Simulation summary

According to r2SCAN, Ag₂NbVS₄ [P6̄m2, no. 187] has a volume per atom of 18 A^3/atom.
According to r2SCAN, Ni9Sn2S2 [I-4m2] has a volume per atom of 13 A^3/atom.
According to r2SCAN+rVV10, Rb₃Sb₂Br₉ [P2₁/c, no. 14] has a volume per atom of 35 A^3/atom. When Rb3Sb2Br9 (P-3m1) is measured, the volume is 37.89 Å³/atom (diffraction).
According to r2SCAN, Sr₂CaCu₂ [P4/mbm, no. 127] has a volume per atom of 30 A^3/atom.
According to r2SCAN, beta-BiBO [P2₁/c, no. 14] has a volume per atom of 10 A^3/atom. As measured, BiB3O6 (C2) has a volume of 11.13 Å³/atom (diffraction).
According to r2SCAN, K₃Ag₂F₆ [I4/mmm, no. 139] has a volume per atom of 18 A^3/atom.
According to r2SCAN+rVV10, C₂₈H₃₂NiP₂S₂ [P1̄, no. 2] has a volume per atom of 10 A^3/atom.
At the r2SCAN+rVV10 level, Y3CBr5 [P-1] shows a volume per atom of 28 A^3/atom.